Simulation summary

| Compound | Symmetry | Case | experiment | Method | Remark | Result |
|---|---|---|---|---|---|---|
| 2H delafossite silver aluminate | - | +2% uniaxial strain along [0001] | - | GLLB-SC | - | theoretical minimum direct band gap 3.189 eV |
| chalcopyrite copper indium diselenide | - | -1.6% uniaxial strain along [110] | - | PBEsol | - | E_strain 1.208 meV per atom; uniaxial normal stress (compression negative) -1.016 GPa |
| FeB2 (iron diboride) | Pmmn | - | - | r2SCAN | - | electronic density of states near the Fermi level (within about 0.4 eV) 0.319 states/eV per atom |
| Nb6As5P | P-62m | - | - | PBEsol | without LO-TO splitting | highest optical phonon frequency at Γ 347 cm-1 |
| Ba2InO3Br | P4/nmm | +2% biaxial strain in the (001) plane, other dimensions held | - | PBEsol | - | E_strain 8.403 meV per atom; mean biaxial stress (tension positive) 3.232 GPa |
| TaRh2Ga | I4/mmm | - | - | PET-OMat-S (machine-learned potential) | - | lowest optical-branch frequency at the BZ center (negative for an imaginary mode) 112.3 cm-1 |
| Gd2Si2O7 (gadolinium pyrosilicate) | C2/m | at 10 GPa | - | DD-r2SCANH | - | magnetic moment 1.3 Bohr magnetons per atom |
| Ca2InPN4 | Pmn21 | - | - | PBEsol | - | E_form -0.8 eV/atom |
| Sr2Cr2OS2F2 | I4/mmm | at 12 GPa | - | r2SCAN | - | magnetic moment 0.9 Bohr magnetons per atom |
| ZnMoO4 | P2/c | - | ZnMoO4 (P-1): volume 14.27 Å³/atom (diffraction) | PET-OMAD-S (machine-learned potential) | - | V/N 11 A^3/atom |
| AuCoPd2As2 | P-4m2 | - | - | PBEsol | - | theoretical E_gap 0.0 eV |
| ZrRu2Sn | Fm-3m | +0.5% biaxial strain in the (001) plane | - | HISS | doubtful | theoretical E_gap 0.8 eV |
| Zn2SnSiSbP3 | P1 | - | - | PET-MAD-S 1.6 (machine-learned potential) | - | V/N 23 A^3/atom |
| Na2AgTlCl6 | R3 | - | - | HSE06 | - | E_form -1.2 eV/atom |
| Hf3Rh2Cu | P4/mmm | - | - | LAK | - | electronic density of states near the Fermi level (within about 0.2 eV) 0.685 states/eV per atom |
| YPt2Sn | Fm-3m | - | - | HSE06 | - | V/N 19 A^3/atom |
| LaHf2Hg3In6 | C2/m | - | - | MACE-MPA-0 (machine-learned potential) | - | lowest optical-branch frequency at the BZ center (negative for an imaginary mode) 36.84 cm-1 |
| TaRuSi | Cmcm | - | - | AM05 | - | electronic density of states near the Fermi level (within about 0.2 eV) 0.601 states/eV per atom |
| Ir3InAl2 | P4/mmm | on the lattice of Ni3InAl2 | - | PBEsol | - | ρ_ph(300 K) in the ab plane 4.053 micro-ohm cm; phonon resistivity ρ_ph parallel to c at room temperature 5.754 micro-ohm cm; electron-phonon coupling strength λ 0.253; conduction-electron mean free path at room temperature 76.50 nm |
| Ga2Al2BP5 | R3m | - | - | HSE06 | - | theoretical E_gap 1.6 eV |
| Ti2TaGe3 | P2/m | - | - | LDA | doubtful: it includes the strain energy of another functional's geometry | E_form -0.3 eV/atom |
| BaMgPt2In | I-4m2 | - | - | HSE06 | - | theoretical E_gap 0.0 eV |
| ordered In0.75Ga0.25P0.75As0.25 | Amm2 | +3% biaxial strain in the (001) plane, other dimensions held | - | r2SCAN | - | E_strain 20.14 meV per atom; mean biaxial stress (tension positive) 4.029 GPa |
| Zr2PbAsTe2 | P-4m2 | - | - | HSE06+D3(BJ) | - | E_form -0.9 eV/atom |
| ZrPtAg | I4mm | on the lattice of TiPtAg | - | HISS | without LO-TO splitting | highest optical phonon frequency at Γ 246 cm-1 |
| NaIrTe2 | P63/mmc | - | - | PBEsol | - | theoretical E_gap 0.4 eV |
| Co2Al2Ge | P-3m1 | - | - | optB88-vdW | - | E_form -0.4 eV/atom |
| InGaTe | P3m1 | +2% uniaxial strain along [0001] | - | PET-OMAD-S (machine-learned potential) | - | V/N 27 A^3/atom |
| LiNbO3-type MgTiO3 | R3c | +2% uniaxial strain along [11-20], other dimensions held | unstrained MgTiO3 (geikielite (hexagonal), R-3): refractive index 2.19 (mean index) | r2SCAN+D3(BJ)-ATM | - | direction-averaged optical dielectric constant 4.678; directionally averaged long-wavelength refractive index 2.163 |
| CrB-type nickel monoboride | - | - | volume 8.02 Å³/atom (diffraction) | r2SCAN | - | V/N 8 A^3/atom |
| RbAu2PTe4 | I222 | - | - | PBEsol | - | E_form -0.1 eV/atom |
| Ba2PbSrO4 | P4/mmm | - | - | SevenNet-l3i5 (machine-learned potential) | - | V/N 20 A^3/atom |